KCu3S2 (C2/m, #12) / revTPSS / computed VBM–CBM gap 0.47 eV; vs lab value: band gap = 1.46 eV (powder, UV-vis absorption)
Ruddlesden-Popper Ba3Zr2S7 (P4_2/mnm, #136) / B3LYP / computed VBM–CBM gap 2.11 eV; vs lab value: band gap = 1.28 eV (single crystal, 295 K, photoluminescence peak)